[hybrid DFT (HSE06)] cubic Ba2SrSeO6 (space group Fm-3m, no. 225), P atom occupying an O lattice site (P_{O}), 1 in 24: calculated widest band gap in the vicinity of the Fermi level = 1.881 eV, calculated energy separation between the highest filled and lowest empty states = 0.920 eV, M_tot per cell = 1 Bohr magnetons, maximum atom-resolved spin moment = 0.337 Bohr magnetons
[DFT (r2SCAN)] hexagonal Zr3CuAl3Ge2 (space group P-62m, no. 189): unit cell dimension a = 6.803 Å, cell length c = 3.825 Å
[PET-OMat-S (machine-learned potential)] tetragonal Ba2LiAg3Ge4 (space group P-4m2, no. 115): G_Hill = 21.38 GPa, modulus of elasticity (Hill average) = 56.15 GPa, C11 = 82.68 GPa, C12 = 28.99 GPa, C13 = 39.02 GPa, C33 = 72.08 GPa
[PET-OMat-S (machine-learned potential)] hexagonal SrCd6Ag4 (space group P-6m2, no. 187): heat of formation = -0.15 eV/atom
[hybrid DFT (HSE06)] Sr3OsO6 (space group P-1): density of electronic states g(E) within roughly 0.4 eV on either side of the Fermi level = 0.028 states/eV per atom, spin polarisation near the Fermi level = 99.98 %, maximum atom-resolved spin moment = 1.087 Bohr magnetons
[r2SCAN+rVV10] Nb6WRh (space group Pm-3), Mo substituting for W, 1 in 4: density of electronic states g(E) within roughly 0.4 eV on either side of the Fermi level = 0.935 states/eV per atom
[hybrid DFT (HSE06)] trigonal CaSn2Te3 (space group P-3m1, no. 164), (10-10)-oriented surface, 15.4 Å film: mean nearest-neighbor separation = 3.016 Å, slab thickness between the outermost nuclei = 14.46 Å, minimum distance between any two atoms = 2.820 Å
[PET-OMat-S (machine-learned potential)] tetragonal Co2PdNi (space group I-4m2, no. 119), (100)-oriented surface, 5.4 Å film: surface energy per unit area = 2.16 J/m^2
[DFT (r2SCAN)] monoclinic ordered Mg0.5Zn0.5S0.75Te0.25 (space group Cm, no. 8): electron band mass = 0.22 m₀
[DFT (PBEsol)] rhombohedral Fe3Ni (space group R-3m, no. 166), neutral Ni monovacancy (V_{Ni}), 32-atom cell: density of electronic states g(E) within roughly 0.4 eV on either side of the Fermi level = 1.028 states/eV per atom, spin polarisation near the Fermi level = -28.32 %, M_tot per cell = 63.93 Bohr magnetons, maximum atom-resolved spin moment = 2.519 Bohr magnetons
[r2SCAN+rVV10] double perovskite Cs2NaFeCl6 (space group Fm-3m): calculated widest band gap in the vicinity of the Fermi level = 1.652 eV, calculated energy separation between the highest filled and lowest empty states = 1.652 eV; vs experiment: band gap = 2.07 eV
[hybrid DFT (HSE06)] B4 magnesium selenide: unit cell dimension a = 4.222 Å, cell length c = 6.804 Å, crystal density = 3.265 g/cm³, mean nearest-neighbor separation = 2.573 Å, Mg–neighbour distance averaged over the 4 closest atoms = 2.574 Å; vs experiment: a = 4.145, c = 6.723 Å (hexagonal); MgSe (rock salt, Fm-3m): density = 4.2 g/cm³
[vdW-DF2] trigonal SrAu2AgZn2 (space group P-3m1, no. 164), neutral Au interstitial (Au_{i}), 36-atom cell, from the pure elements (remark: doubtful: it includes the strain energy of another functional's geometry): E_f = 1.04 eV
[DFT (r2SCAN)] Mg2ZnNiO4 (space group Pm): average volume per atom = 11.7 Å³/atom
[DFT (PBEsol)] triclinic manganese pyrovanadate (Mn2V2O7) (space group P-1, no. 2), neutral vanadium-on-Mn antisite defect, 66-atom cell: M_tot per cell = 58 Bohr magnetons, maximum atom-resolved spin moment = 3.926 Bohr magnetons
[DFT (PBEsol)] monoclinic CaH4O2Cl2 (space group C2/m, no. 12): median ħω of optical transitions = 10.04 eV